Simulation summary

rhodochrosite (MnCO3) in R-3c; r2SCAN+rVV10, Reuss's bound, as under hydrostatic pressure; bulk elastic modulus: 109 GPa [lab value: bulk modulus 107 GPa (calcite structure, powder, 300 K, high-pressure energy-dispersive XRD)]